Formula, Symmetry, Case, experimental value, Theory, Result
sodium niobium oxide (NaNbO3), R3m, -, NaNbO3 (Pbcm): band gap 3.4 eV (approximate typical value), GW (G0W0@LDA), calculated band gap 3.8 eV
ordered Zr0.8Ti0.2N, C2/m, +3% biaxial strain in the (001) plane, -, PET-OMat-S (machine-learned potential), strain energy 28.48 meV/atom; ⟨σ_∥⟩ (tension positive) 12.46 GPa
lithium copper cobalt oxide (Li2CuCoO3), P42/mnm, -, -, r²SCAN, magnetization M 0.3 μB/atom
chromium tantalum carbide (CrTaC2), R-3m, spins ferromagnetic, -, DFT-LDA, magnetization M 0.3 μB/atom
ordered Ge0.625Si0.375, P3m1, -, -, GFN1-xTB (tight binding), cell volume per atom 23 Å³ per atom
In3P2As, Imm2, -, -, PBE+D4, compression modulus 61 GPa
orthorhombic GeS, Pnma, -, volume 20.48 Å³/atom (diffraction), r2SCAN+rVV10, cell volume per atom 21 Å³ per atom
Eu5Zn5In, P-6m2, -, -, PBE+U, magnetization M 3.3 μB/atom